How well do first-principles methods describe MoSb2S (C2/m)?

Volume. Calculations give 24.39 Å³/atom with r2SCAN. Experiment gives 23.48 Å³/atom (diffraction).